* CdZnTe2 (R3m): RPBE calculated Eg^dir 0.965 eV
* Au₂Nb₃(001) slab (I4/mmm, #139), 22.7 Å film: GGA-PBE workfunction 4.75 eV
* RuCu (R-3m), (10-10) surface, 6.0 Å film: GGA-PBEsol (remark: doubtful) density of states within about 0.2 eV of the Fermi energy 1.341 states/eV per atom
* IrMoO₅(010) slab (Amm2, #38), 5.9 Å film: GGA-PBE workfunction 5.55 eV
* InGaNSb (Cm), sheet, 2 layers: rVV10 avg. NN distance rNN 2.227 Å, thickness d from the bottommost to the topmost atom 15.74 Å, average interlayer distance d 8.775 Å
* AlIn₂N₅Sc₂ (Imm2, #44): SevenNet-0 (machine-learned potential) volume 11.6 Å3/atom
* MoP (P3m1, #156), Te at the P position, under -0.8% of biaxial strain in the (0001) plane, 1 in 18: WC (remark: doubtful: it includes the strain energy of another functional's geometry) substitutional energy 3.37 eV
* Au₆HfIn₆Zr₃ (Fmm2, #42), neutral interstitial Zr, 32-atom cell, from the pure elements: revPBE (remark: doubtful: it includes the strain energy of another functional's geometry) E_f 1.99 eV
* CNVW(11-20) slab (R3m, #160), 6.1 Å film: r²SCAN workfunction 4.32 eV
* Ba₂S₃(110) slab (I4₁md, #109), 8.6 Å film: PBE+D3(BJ) (remark: doubtful: it includes the strain energy of another functional's geometry) surface energy σ 0.54 J m⁻²
* ordered Mg₀.₂Zn₀.₈S(100) slab (Imm2, #44), 7.6 Å film: HSE06@PBE electron affinity 3.17 eV
* alpha-GeSe, 2D form, 2 layers: GLLB-SC calculated energy gap 1.76 eV; vs expt.: GeSe (Pnma): band gap = 1.26 eV (nanostructure, 4 layers, diffuse reflectance)
* HfSeTe (P3m1, #156), 2D form, 1 layer: optB88-vdW density of states within about 0.2 eV of the Fermi energy 0.190 states/eV per atom
* rock-salt NZr (Fm-3m, #225): MS2 density of states within about 0.4 eV of the Fermi energy 0.323 states/eV per atom
* ordered Ga₀.₅Al₀.₅Sb (Cm, #8), neutral vacant Ga site, under -1% of biaxial strain in the (11-20) plane, 32-atom cell: GGA-PBEsol mean outward NN displacement Δr around the defect -0.378 Å, maximum host-atom displacement 0.413 Å
* GeIPSn (Pmn2₁, #31): rev-vdW-DF2 (remark: without LO-TO splitting) highest optical phonon frequency at Γ 337 1/cm
* Fe₂PdPt (Pmmm, #47): SevenNet-0 (machine-learned potential) frequency of the lowest Γ-point optical mode (negative values denote imaginary frequencies) 64.18 1/cm
* LaAgAl3 (I4mm): GGA-PBE E_f -0.45 eV atom⁻¹
* Al₃CoNiPt(110) slab (P4mm, #99), 8.1 Å film: GGA-PBE workfunction 4.86 eV
* LiCoAs (P4/nmm), (001) surface, 12.3 Å film: GGA-PBE avg. NN distance rNN 2.462 Å, film thickness t from the outermost nuclear positions 9.953 Å, minimum nearest-neighbour distance 2.344 Å
* ordered Ge₀.₅Sn₀.₅O₂ (Cmmm, #65): GGA-PBE (remark: doubtful) mean high-frequency relative permittivity 4.884, zero-frequency electronic refractive index (directional average) 2.210
* Br₂Cs₂I₄Sn (Imm2, #44): PET-OMat-S (machine-learned potential) volume 46.3 Å3/atom
* CaCdSe₈Y₄ (F-43m, #216): MACE-MPA-0+D3(BJ) (machine-learned potential) E_f -1.72 eV atom⁻¹
* ε-FeSi (P213): SevenNet-l3i5 (machine-learned potential) volume 11.0 Å3/atom
* Ag₃BrCl₅Li₃ (P3m1, #156): HSE calculated widest gap in the density of states around EF 2.931 eV, calculated HOMO-LUMO energy gap ΔEHL 2.931 eV
* Al2AsP (P-4m2), neutral As vacancy, 32-atom cell, from the pure elements: GGA-PBEsol (remark: doubtful: it includes the strain energy of another functional's geometry) E_f 3.92 eV
* L10 FeNi, Cu at the Ni position, 25% Cu: GGA-PBEsol lattice constant a 2.468 Å, unit-cell edge length c 3.579 Å, average distance from the impurity site to the 12 nearest atoms 2.489 Å, relative change in volume per atom 1.338 %
* beta-BiI (C2/m), Te substituting for I (site 2 of 2), 1 in 12: HSE (remark: doubtful) total spin moment per cell 1 Bohr magnetons
* cubic BaO₃Sn: GGA-PBEsol volume 14.0 Å3/atom; vs expt.: volume = 13.87 Å³/atom (diffraction)
* cubic HgTe(110) slab (F-43m, #216), 6.9 Å film: DFT-LDA electron affinity 4.46 eV; vs expt.: HgTe (F-43m): electron affinity = 5.5 eV
* HfVSe4 (P2/m), sheet, 1 layer: PBE+D3(BJ) density of states within about 0.2 eV of the Fermi energy 0.431 states/eV per atom, DOS spin polarization near EF 76.95 %, largest local magnetic moment (spin contribution) 1.205 Bohr magnetons
* MoN₂Ti (P3m1, #156), O at the N position (site 2 of 4), 25% O: GGA-PBE lattice constant a 2.861 Å, unit-cell edge length c 11.26 Å, average distance from the impurity site to the 6 nearest atoms 2.228 Å, relative change in volume per atom 0.540 %